{"compound": "C3N3Nb2W4", "space_group": "P3m1, no. 156", "method": "PBEsol+DMFT", "long-time d-shell moment in the paramagnet (maximum over sites) [Bohr magnetons]": 0.072, "max. d-shell μ_inst [Bohr magnetons]": 1.653, "quasiparticle mass renormalisation": 1.021}
{"compound": "NNbZr3", "space_group": "Pm-3m, no. 221", "method": "revTPSS", "cell volume per atom [Å³ per atom]": 18}
{"compound": "ordered GeSe0.5Te0.5", "system": "two-dimensional structure, uniaxial ε = +3% along the shortest lattice translation", "method": "evGW0@r2SCAN", "computed E_gap [eV]": 1.0}
{"compound": "Al2CdO4", "space_group": "Imma, no. 74", "method": "PBEsol+D3(BJ)", "computed E_gap [eV]": 2.1}
{"compound": "N2Zn3", "space_group": "Fmmm, no. 69", "method": "PBEsol", "remark": "doubtful: it relaxed to a cell whose proportions differ from the given one's by over 8%", "elastic stiffness coefficient c33 [GPa]": 318.2, "elastic stiffness coefficient c44 [GPa]": 8.65, "Hill-averaged Poisson ratio": 0.407}
{"compound": "CaCu2ZrS4", "space_group": "I222", "system": "at 3 GPa", "method": "PET-OMat-S (machine-learned potential)", "cell volume per atom [Å³ per atom]": 19}
{"compound": "FeO3Sc", "space_group": "R-3c, no. 167", "method": "LDA", "density of states within about 0.2 eV of the Fermi energy [states/eV per atom]": 0.554, "spin polarisation near the Fermi level [%]": -98.05, "highest spin moment of any atom [Bohr magnetons]": 0.867, "expt.": "FeO3Sc (R3c): ordered moment 3.71 μB (for Fe, roughly, at 5 K)"}
{"compound": "Ag2In2S3Te", "space_group": "C2, no. 5", "method": "HSE06", "cell volume per atom [Å³ per atom]": 27}
{"compound": "IrLa4O7", "space_group": "C2/m, no. 12", "system": "at a pressure of 4 GPa", "method": "r2SCAN", "cell length a [Å]": 13.51, "b-axis lattice constant [Å]": 3.927, "c lattice constant [Å]": 9.340, "volumetric mass density [g cm⁻³]": 7.910, "average nearest-neighbor distance [Å]": 2.208, "shortest O–neighbor distance in the first coordination shell [Å]": 1.964}
{"compound": "C10H14N4NiO10", "space_group": "P-1", "system": "at 2 GPa", "method": "vdW-DF-cx", "magnetic moment [μ_B/atom]": 0.1}
{"compound": "Ba2BrKO6", "space_group": "Fm-3m, no. 225", "method": "PBEsol", "lowest ω_opt(Γ) (< 0 if imaginary) [cm⁻¹]": -57.39, "relative permittivity εr (electronic contribution, averaged over directions)": 3.897, "static refractive index n(0) averaged over directions": 1.974, "birefringence Δn (ne − no)": 0.000}
{"compound": "B2CaF8", "space_group": "P-3m1, no. 164", "system": "(0001) plane strained biaxially by +1.6%", "method": "HSE06+BSE", "binding energy of the lowest zero-momentum exciton [eV]": 1.899, "energy of the first bright exciton [eV]": 8.561, "refractive index at 589 nm including excitonic effects": 1.413, "expt.": "unstrained B2CaF8 (Pbca): refractive index 1.36 (single crystal, at 589 nm, middle principal value)"}